Simulation summary

Formula	Space group	System	Method	Remark	Calculated VBM–CBM gap [eV]	measured
ScInGaAlAs4	Pm	at 1 GPa	PBE0	-	2.10	-
K4Na2SbBi	P-6m2	-2.4% uniaxial strain along [1-100]	evGW0@r2SCAN	-	0.86	-
zinc-blende aluminium arsenide	-	-2% biaxial strain in the (001) plane	GW (G0W0@PBE)	-	1.89	unstrained AlAs (F-43m): band gap = 2.16 eV (298 K)
lanthanum copper oxide	Cmce	-1.5% biaxial strain in the (001) plane	r²SCAN	-	0.00	-
NbMoSi2C4	P3m1	P3m1 order with 10% unlike pairs	HSE06	-	0.00	-
Mg2Al	Pnma	-	r²SCAN	-	0.00	-
Ta2TiMoSi4	Pmm2	+0.5% uniaxial strain along [010]	HISS	-	0.00	-
InSc2Al4N7	R3m	-	evGW0@r2SCAN	-	2.80	-
Ba3Ni2O6	I4/mmm	-2.4% biaxial strain in the (100) plane, other dimensions held	r²SCAN	-	0.00	-
Fe2CrCSn	P4/mmm	-1% biaxial strain in the (001) plane	r²SCAN	-	0.00	-
ZnInSnN3	Cc	-	HSE06	-	1.12	-
GaAl5P6	P31m	-0.5% uniaxial strain along [11-20]	AM05	-	1.63	-
BaPdO3	P6_3/mmc	-	SCAN	-	1.87	-
Ti2Si2O7	C2/m	+1.5% uniaxial strain along [010]	r²SCAN	doubtful: it relaxed to a cell whose proportions differ from the given one's by over 8%	0.44	-
ordered HgS0.2Se0.2Te0.6	R3m	-1.6% biaxial strain in the (0001) plane	HSE06	-	0.00	-
4H(a)-tantalum(IV) selenide	-	+5.4% shear strain between [1-100] and [0001]	rev-vdW-DF2	-	0.00	unstrained TaSe2 (2H, P63/mmc): band gap = 0 eV (a metal, no gap)
Pd3In	Pm-3m	+3.6% biaxial strain in the (110) plane	HSE12	-	0.00	-
RuAl5	P-3m1	-	r²SCAN	-	0.00	-
KHgTlCl6	P312	-	HSE06	-	3.32	-
NbW2Mo4	C2/m	at 12 GPa	r²SCAN	-	0.00	-
In2SbAs	P-6m2	-	HSE06	-	0.00	InAs0.50Sb0.50 (alloy, zinc blende, F-43m): band gap = 0.11 eV (film, 5 K, magneto-infrared transmission)
CsCl-type lead monotelluride	-	at 3 GPa	r²SCAN	-	0.00	PbTe (phase not stated) at ambient pressure: band gap = 0.31 eV (298 K, direct, at L point)
MoNi3	Pmmn	+2.4% biaxial strain in the (001) plane	MS0	-	0.00	-
Ge2Si11C	Imm2	-	HSE06	-	0.42	-